Computed values

| compound | space group | system | method | remark | result | measured |
|---|---|---|---|---|---|---|
| Si6 V1 W2 | Fmmm | - | SevenNet-0 (machine-learned potential) | - | volume 13.4 A^3/atom | - |
| cubic perovskite CsCdF3 | Pm-3m | +2% biaxial strain in the (111) plane | HSE06@PBE | - | calculated E_gap 5.17 eV | - |
| Hf1 Mg1 | Cmcm | - | PET-OMAD-S (machine-learned potential) | - | frequency of the lowest Γ-point optical mode (negative values denote imaginary frequencies) -25.56 cm^-1 | - |
| Li7TaO6 | R3 | +4.5% uniaxial strain along [0001] | PET-MAD-S 1.6 (machine-learned potential) | - | volume 9.3 A^3/atom | - |
| β-GaSe | P6_3/mmc | -2.4% equibiaxial strain in (0001) | CHGNet 0.3.0+D3(BJ) (machine-learned potential) | - | volume 23.2 A^3/atom | unstrained GaSe (P63/mmc): volume 24.13 Å³/atom (diffraction) |
| Mo1 Nb1 S4 | - | 2D sheet | DFT-PBE | - | E_vac − EF 5.89 eV | - |
| ordered Ti0.5Hf0.5O2 | F-43m | -0.5% equibiaxial strain in (001) | DFT-PBEsol | - | density 3.015 g/cc; ⟨dNN⟩ 1.824 angstrom; minimum first-shell coordination distance d_min of Hf 1.929 angstrom; maximum first-shell Hf–neighbour separation r_max 1.929 angstrom; relative change in the (001) interplanar spacing 0.787 % | unstrained Ti0.5Hf0.5O2 (Pbcn): density 7.21 g/cm³ |
| Ge2 Si2 Ti1 V1 | F222 | +1.6% [100] uniaxial strain | DFT-PBE | - | electronic DOS in a window of about ±0.2 eV centered on the Fermi energy 0.378 states/eV per atom; energy relative to the unstrained structure 2.992 meV atom⁻¹; applied uniaxial stress (σ > 0 for tension) 4.030 GPa | - |
| Ba3 Hf1 O9 Sn2 | P4/mmm | - | SevenNet-0+D3(BJ) (machine-learned potential) | without LO-TO splitting | highest-frequency Γ mode without LO–TO splitting 698 cm^-1 | - |
| Se2 Sn1 | Ibam | +1.5% [100] uniaxial strain | r²SCAN+D3(BJ) | - | volume 33.0 A^3/atom | unstrained Se2 Sn1 (P-3m1): volume 25.64 Å³/atom (diffraction) |
| Re1 S3 Te1 W1 | P3m1 | - | PBE+D3(BJ) | - | volume 19.1 A^3/atom | - |
| ordered Ga0.25Al0.75N | P-4m2 | at 10 GPa | MACE-MPA-0+D3(BJ) (machine-learned potential) | - | volume 10.2 A^3/atom | - |